Computed values

orthorhombic platinum monosilicide
functional: revPBE
mean atomic volume: 15.6 Å3/atom
experimental value: volume 14.79 Å³/atom (diffraction)

In₄AlN₃Sb₂ in R3m, rhombohedral
functional: revPBE
remark: doubtful
density of states N(E) averaged over approximately EF ± 0.2 eV: 0.222 states/eV per atom

Cd₂BeSe₃ in P3m1, trigonal
functional: PET-OMAD-S (machine-learned potential)
Voigt–Reuss–Hill shear modulus: 18.54 GPa
Young's modulus (Voigt–Reuss–Hill average): 50.07 GPa
C11: 76.13 GPa
C12: 40.09 GPa
C13: 40.69 GPa
C33: 115.5 GPa

cerium(IV) oxide (CeO₂) in I4₁/amd, tetragonal
functional: LDA
remark: without LO-TO splitting
highest-frequency Γ mode without LO–TO splitting: 484 cm⁻¹
experimental value: CeO2 (fluorite, Fm-3m): highest zone-centre phonon 465 cm⁻¹

GeSb2Se2Te2 in R3m, +1% uniaxial strain along [11-20]
functional: rev-vdW-DF2
lattice parameter along the a axis: 4.161 angstrom
length of lattice vector c: 39.79 angstrom
crystal density: 6.050 g/cm3
average nearest-neighbor distance ⟨dNN⟩: 2.875 angstrom
shortest Te–neighbor distance in the first coordination shell: 2.813 angstrom
distance from tellurium to the furthest atom in its first coordination sphere: 3.189 angstrom

ordered Sn₀.₇₅Ge₀.₂₅Te₂ in P2/m, monoclinic
functional: rev-vdW-DF2
average of the 3 shortest interatomic distances from the Te site: 3.033 angstrom

NiAl2 in P-3m1
functional: r2SCAN
density of states N(E) averaged over approximately EF ± 0.2 eV: 0.394 states/eV per atom

PbCaNbSnO₆ in F4̄3m, cubic
functional: rSCAN
remark: doubtful: it includes the strain energy of another functional's geometry
enthalpy of formation: -2.20 eV/atom

ordered Hf₁.₅Zr₁.₅N₂O₃ in Cm, monoclinic, +1.5% shear strain between [001] and [100]
functional: PBEsol
me*: 1.00 mₑ

LiNbS₂ in P3̄m1, trigonal
functional: SevenNet-0 (machine-learned potential)
enthalpy of formation: -1.04 eV/atom

ordered Sc₀.₅Al₀.₅N in R3̄m, rhombohedral, +3.6% biaxial strain in the (10-10) plane, other dimensions held
functional: PBE
average nearest-neighbor distance ⟨dNN⟩: 2.159 angstrom
shortest Al–neighbor distance in the first coordination shell: 2.104 angstrom
distance from aluminum to the furthest atom in its first coordination sphere: 2.187 angstrom

RbO in Immm, orthorhombic
functional: optB86b-vdW
harmonic mean of the directional hole effective masses: 3.017 mₑ

AgS in F4̄3m, cubic
functional: PBE
density of states N(E) averaged over approximately EF ± 0.2 eV: 0.946 states/eV per atom
avg. Fermi velocity vF: 4.562 10⁵ m/s

Fe₃NiB₂ in Fmm2, orthorhombic, +3.6% shear strain between [100] and [010]
functional: MACE-MPA-0 (machine-learned potential)
strain energy Es: 4.202 meV/atom
shear stress τ: 4.168 GPa

K2FeSn2O6 in C2221
functional: PBE+U
total magnetic moment per atom: 0.36 μ_B/atom

In₇Sn in P6̄m2, hexagonal
functional: PBEsol
enthalpy of formation: 0.02 eV/atom